When WSSe (Pm) (+2.25% uniaxial strain along [001]) is calculated with HSE06@PBE, the calculated bandgap is 1.51 eV. Experimentally, WSSe (P3m1) has an optical gap of 1.89 eV (film, 1 layer, 4 K, reflectance contrast and photoluminescence).
We ran SCAN+rVV10 on NiRb<sub>4</sub>O<sub>4</sub> (C2/m) (remark: doubtful: it includes the strain energy of another functional's geometry) and found that its formation energy is -1.29 eV per atom.
We ran PET-OMat-S (machine-learned potential) on CuMoTi<sub>2</sub> (Fm-3m) and found that its formation energy is -0.12 eV per atom.
When Ti<sub>2</sub>W<sub>3</sub>Ta<sub>2</sub> (R-3m) is calculated with EAM (force field), the mean atomic volume is 16.9 Å³ per atom.
When Al<sub>6</sub>Mn (Cmcm) (-2.25% strain along [001], no Poisson relaxation) is calculated with PBEsol+DMFT, the calculated bandgap is 0.00 eV. Measurements on unstrained Al6Mn (Cmcm) find a band gap of 0 eV (metallic, no gap).
We ran GFN1-xTB (tight binding) on Sn<sub>3</sub>GeSi<sub>8</sub> (Cm) (uniaxial [001] strain of -1.5%) and found that its mean atomic volume is 26.0 Å³ per atom.
We ran r²SCAN on TaIn<sub>2</sub>PO<sub>8</sub> (Cmmm) (at 6 GPa) and found that its direction-averaged hole mass m<sub>h</sub> (harmonic mean) is 2.063 mₑ.
When AlSCl (P21/m) is calculated with rev-vdW-DF2, the mean atomic volume is 24.0 Å³ per atom.